Calculated properties

| formula | symmetry | case | functional | remark | computed band-gap energy [eV] | experiment |
|---|---|---|---|---|---|---|
| Hf2RuAl3 | R-3m, rhombohedral | - | HSE06 | - | 0.00 | - |
| Ga3Al2Bi3Sb2 | C2, monoclinic | +2.4% (001) biaxial strain | r²SCAN | - | 0.00 | - |
| Li2SOH2 | Pmn21 | - | B3LYP | - | 4.95 | - |
| TiNbCu3Al3 | P4mm, tetragonal | - | HSE06 | - | 0.00 | - |
| Cs2CaI2Cl2 | I4/mmm, tetragonal | - | HSE06 | - | 4.98 | - |
| CsRbLi2S2 | P4mm | - | r²SCAN | - | 3.32 | - |
| La2CuSbS5 | Ima2, orthorhombic | - | HISS | - | 2.96 | band gap 2.06 eV |
| La3AuCu2 | P4/mmm | - | HSE12 | - | 0.00 | - |
| Ti3MoIr2 | Cmmm, orthorhombic | -0.5% (001) biaxial strain | HSE06 | - | 0.00 | - |
| Co2Fe7 | P-31m, trigonal | - | HSEsol | - | 0.00 | - |
| scheelite SrWO4 | I41/a | +1.6% uniaxial strain along [110], other dimensions held | HSE06 | - | 6.05 | - |
| La3In2 | I4/mmm, tetragonal | - | optB88-vdW | - | 0.00 | - |
| LuYO3 | P2/m, monoclinic | - | PBEsol | - | 3.99 | - |
| BeAg2GeTe3Se | P1, triclinic | - | HSE06 | - | 1.24 | - |
| FePTe | P2_1/c, monoclinic | - | PBE0 | - | 2.63 | - |
| Mg3MoN4 | Pmn2_1, orthorhombic | - | HISS+SOC | - | 5.00 | - |
| Ba2LaTaO6 | R-3, rhombohedral | - | HSE06 | - | 5.19 | - |
| ZnSnPAs | I2_12_12_1, orthorhombic | - | HSE06 | - | 1.14 | - |
| Mg3Pd3Zn2 | Immm, orthorhombic | - | HISS | doubtful: it relaxed to a cell whose proportions differ from the given one's by over 8% | 0.00 | - |
| Ba2SrNa | P4mm, tetragonal | - | optB88-vdW | - | 0.00 | - |
| NaSnAs | R3m, rhombohedral | - | PBEsol | - | 0.35 | NaSnAs (P63mc): band gap 0.65 eV (powder, diffuse reflectance) |
| AuAg2Zn | C2/m | - | r²SCAN+SOC | - | 0.00 | - |
| SrCuSi | P6_3/mmc, hexagonal | - | PBEsol | - | 0.00 | - |
| Mg3Cu2 | P-3m1, trigonal | - | HSEsol+SOC | - | 0.00 | - |
| Mg3Ca | I4/mmm, tetragonal | with the lattice vectors of Mg3Y | r²SCAN+SOC | - | 0.00 | - |
| Sr2Ca2Bi2S | I4/mmm | -4.5% uniaxial strain along [001], other dimensions held | HSE06 | - | 0.98 | - |
| La2CoRh2Ni | C2/m, monoclinic | +1.6% [010] uniaxial strain | LDA | - | 0.00 | - |
| calcium bromide (CaBr2) | Fm-3m, cubic | - | HSE06 | - | 5.05 | - |
| ordered Sc0.25Ga0.25Al0.5N | Cmmm, orthorhombic | +2.4% [100] uniaxial strain | WC | - | 1.96 | - |
| Rb2KTeH | P4/mmm, tetragonal | +2% [100] uniaxial strain | PBEsol+D3 | - | 2.19 | - |
| marcasite-type osmium diantimonide | - | - | OFR2 | - | 0.41 | band gap 0.2 eV |
| MoSi2-type Au2Al | I4/mmm, tetragonal | under biaxial strain of +1% in the (001) plane, other dimensions fixed | HSE12 | - | 0.00 | unstrained Au2Al (phase not stated): band gap 0 eV (metallic, no gap) |